DFT results

1. Ba2LaCu3O7 in Pmmm, +3% biaxial strain in the (001) plane, other dimensions held: PBEsol mean nearest-neighbour (NN) spacing 2.148 Å, minimum distance from Cu to its nearest neighbors 1.856 Å, distance from Cu to its farthest first-shell neighbor 2.145 Å
2. cubic Lu₆Mn₁₅Fe₈ in Fm3̄m: PBE magnetization M 0.05 Bohr magnetons per atom
3. AlW2 in Fmmm: PBEsol bulk modulus K 233 GPa
4. orthorhombic Ru₃Co₅ in Pmm2, (010) biaxial strain, ε = -3%: LDA density of states within about 0.2 eV of the Fermi energy 1.432 states/eV per atom, strain energy 45.31 meV/atom, average of the two in-plane principal stresses (tension taken as positive) -22.64 GPa
5. tetragonal MnCoNi₆ in P4/mmm: revPBE density of states within about 0.2 eV of the Fermi energy 1.116 states/eV per atom, spin polarization near EF -67.08 %, largest atomic spin magnetic moment 3.310 μ_B
6. trigonal H₂PtO₂ in P3̄m1: rev-vdW-DF2 V/N 8.9 Å3/atom
7. monoclinic CaMnF₅ in C2/c: PBE+U magnetization M 0.00 Bohr magnetons per atom
8. monoclinic In₄Ga₂P₃As₃ in Cm: PBE+D3(BJ) (remark: doubtful: it includes the strain energy of another functional's geometry) ΔEf -0.21 eV atom⁻¹
9. GaF3 in R-3c: HSE06@PBE calculated bandgap 7.01 eV [observed: band gap 9.8 eV]
10. orthorhombic RuAsP in Pmn2₁: PBE Voigt–Reuss–Hill shear modulus 119.5 GPa, Hill-averaged Young's modulus 289.6 GPa, isotropic Poisson ratio (VRH) 0.212, isotropic aggregate VP 6.742 km/s, aggregate shear-wave velocity VS 4.077 km/s
11. orthorhombic TiPtSi in Pnma, (100) biaxial strain, ε = +2.4%: r2SCAN distance from Ti to its farthest first-shell neighbor 3.306 Å, εzz (z normal to the (100) plane) -2.065 %
12. hexagonal Na₂PbSnO₄ in P6̄m2, at p = 10 GPa: SevenNet-l3i5 (machine-learned potential) V/N 14.6 Å3/atom
13. MoReS₃Se, 2D sheet: PBE unit cell dimension a 3.168 Å, lattice constant b 5.564 Å, mean nearest-neighbour (NN) spacing 2.416 Å, vertical height h between the lowest and highest atoms 3.438 Å
14. trigonal SnSi₅ in P3m1, [0001]–[112̄0] shear strain: +2.4%: r2SCAN lowest optical phonon frequency at Γ (imaginary shown as negative) 71.61 cm^-1
15. hexagonal BN, uniaxial strain ∥ [112̄0]: +2%, transverse dimensions constant: GW (G₀W₀@PBE) calculated minimum vertical band gap 5.007 eV [observed: BN (hexagonal (layered), P63/mmc): smallest direct gap 6.42 eV (film, 300 K, photocurrent excitation spectroscopy)]
16. orthorhombic MnFeNi₆ in Cmmm, +3% biaxial strain parallel to (001), zero out-of-plane strain: r2SCAN+rVV10 density of states within about 0.4 eV of the Fermi energy 0.516 states/eV per atom, spin polarization near EF -41.20 %, largest atomic spin magnetic moment 3.609 μ_B
17. trigonal BaCd₂P₂ in P3̄m1, (0001) biaxial strain, ε = +0.8%: GLLB-SC electron band mass 0.16 m₀
18. SnSSe in P63mc, +0.8% biaxial strain in the (0001) plane: PBE+D3(BJ) strain energy 1.190 meV/atom, average of the two in-plane principal stresses (tension taken as positive) 1.012 GPa
19. monoclinic HfPtSe₄ in P2/m, (100) biaxial strain, ε = +2%: PBE+D3(BJ) unit cell dimension a 5.775 Å, lattice constant b 3.816 Å, c 6.222 Å, calculated density 8.357 g/cc, mean nearest-neighbour (NN) spacing 2.582 Å, minimum distance from Se to its nearest neighbors 2.555 Å
20. rhombohedral Mo₆Cu₇ in R3̄m, (0001) biaxial strain, ε = +2%: LDA (VWN) density of states within about 0.4 eV of the Fermi energy 0.831 states/eV per atom
21. rhombohedral ordered NiAsS₁.₅Se₁.₅ in R3: rev-vdW-DF2 density of states within about 0.2 eV of the Fermi energy 0.688 states/eV per atom
22. rhombohedral Ni₆Al₇In₂ in R3, uniaxial strain ∥ [11̄00]: +2.4%: RPBE density of states within about 0.4 eV of the Fermi energy 0.306 states/eV per atom
23. monoclinic Ge₂Bi₂Se₂Te₃ in Cm: PBEsol average nearest-neighbor distance at the 6-coordinate Bi site 3.028 Å
24. tetragonal ThSbSe in P4/nmm: r2SCAN V/N 26.9 Å3/atom
25. monoclinic CdSnGe₂O₇ in C2, -2.4% biaxial strain parallel to (001), zero out-of-plane strain: HSE06@PBE calculated bandgap 3.91 eV
26. trigonal Si₃Ge₂Sn in P3m1: r2SCAN lowest optical phonon frequency at Γ (imaginary shown as negative) 60.29 cm^-1
27. SrNb2O6 in P4/mmm: PBEsol (remark: doubtful) harmonic average of the effective mass of holes over crystal directions 1.405 m₀
28. monoclinic ordered GeS₀.₃₇₅Se₀.₆₂₅ in C2/m, at p = 0.5 GPa: r2SCAN unit cell dimension a 13.51 Å, lattice constant b 7.798 Å, c 6.761 Å, calculated density 5.301 g/cc, mean nearest-neighbour (NN) spacing 2.735 Å, minimum distance from Ge to its nearest neighbors 2.712 Å
29. rhombohedral WHfCN in R3m: MACE-MPA-0 (machine-learned potential) Voigt–Reuss–Hill shear modulus 114.9 GPa, Hill-averaged Young's modulus 303.3 GPa, elastic constant C11 434.6 GPa, elastic constant C12 222.1 GPa, elastic constant C13 206.3 GPa, elastic constant C33 388.4 GPa
30. tetragonal WSiAs in P4/nmm: PBE V/N 15.7 Å3/atom
31. orthorhombic TaW₂MoN₄ in Amm2: r2SCAN unit cell dimension a 2.878 Å, lattice constant b 5.764 Å, c 9.995 Å, calculated density 14.03 g/cc, mean nearest-neighbour (NN) spacing 2.184 Å
32. monoclinic Al₂Ga₂SiO₈ in C2/m, uniaxial strain ∥ [100]: +1.6%: PBEsol distance from Al to its farthest first-shell neighbor 2.017 Å, mean lateral strain ε_lat -0.387 %